Computed values

Formula, Symmetry, Method, Result, measured
Cs1 Pt2 Sn2, #139, GGA-PBE, average volume per atom 30.5 Å^3/atom, -
Ac2 Ni12 Th5, #191, r2SCAN+rVV10, magnetization M 0.00 Bohr magnetons per atom, -
V Σ5(310) with B and C, -, VASP (PBEsol), excess energy per unit grain boundary area -1.37 J/m²; ΔE_seg -2.14 eV per solute; solute embrittlement potency (EP) -1.40 eV per solute, -
"WC-gated 2.6 nm HfO2 on 0.4 nm SiO2 IL (Y ×1 in cap plane, N ×2 in O plane)", -, our DFT code (r2SCAN), Vth 0.224 V; log10(JG) -5.41 A/cm²; effective WF 4.43 eV, -
Mg1 Pb1 Y1(112), #139, GGA-PBE, surface energy 0.77 J/m², -
HfVGe, I4/mmm, r2SCAN+rVV10, magnetization M 0.00 Bohr magnetons per atom, -
At2 C1 Y2, #166, r2SCAN+rVV10, average volume per atom 28.3 Å^3/atom, -
La1 Mg3 P3, #194, r²SCAN, ΔEf -1.09 eV/atom, -
C15 LaPt2, Fd-3m, GGA-PBE, average volume per atom 20.3 Å^3/atom, volume = 19.43 Å³/atom (diffraction)
arsenious oxide, #36, r²SCAN, density ρ 3.72 g/cm^3; atomisation energy per atom 4.08 eV/atom, "As2O3 (arsenolite, Fd-3m): density = 3.865 g/cm³ (X-ray density); As2O3 (phase not stated): cohesive energy = 4.16 eV per atom (heats of formation)"
Be1 Si1 Zr1, #194, r2SCAN+rVV10, ΔEf -0.80 eV/atom, -
Ba1 Pt3 Sr2, #63, r2SCAN+rVV10, ΔEf -0.81 eV/atom, -